Q: What does PBEsol give for wurtzite CuCl [P63mc, No. 186]?
A: The unit-cell edge length a is 3.720 Å, the lattice parameter c is 6.196 Å, the density is 4.428 g/cm3 and the average distance from each atom to its closest neighbor is 2.275 Å.
In experiments on CuCl (P63mc), a = 3.91, c = 6.42 Å (wurtzite, high-temperature phase). In experiments on CuCl (F-43m), the density is 4.1 g/cm³.

Task: estimate the LDA result for Sn2Zn2Se3Te [P4/mmm, No. 123].
Answer: mean atomic volume 23 Å³/atom

Task: estimate the r²SCAN result for Sr2TiRuO6 [P4/mmm, No. 123] (biaxial ε_∥ = +1.6%, (001) plane).
Answer: average DOS within approximately ±0.2 eV of the Fermi level 0.149 states/eV per atom

Task: estimate the HSE06@PBE result for BiTaO4 [Cmmm, No. 65].
Answer: calculated E_g 3.1 eV
Measurements on BiTaO4 (P-1) find a band gap of 2.77 eV (powder, UV-visible diffuse reflectance).

Q: What does MACE-MPA-0 (machine-learned potential) give for SrVSb2 [I4/mmm, No. 139] (biaxial ε_∥ = -0.5%, (110) plane)?
A: The total energy per atom referenced to zero strain is 0.386 meV atom⁻¹ and the mean in-plane stress (negative in compression) is -0.453 GPa.

Q: What does PBEsol give for an ultrathin sheet of MoO3 (remark: doubtful)?
A: The electron effective mass m* is 0.57 mₑ.

Task: estimate the GW (G₀W₀@PBE) result for Ge2As2Te5 [P-3m1, No. 164] (P = 1 GPa).
Answer: calculated E_g^dir 0.317 eV

Task: estimate the PBEsol result for PbTiO3 [Pm-3m] (on the lattice of PbZrO3).
Answer: calculated E_g 1.6 eV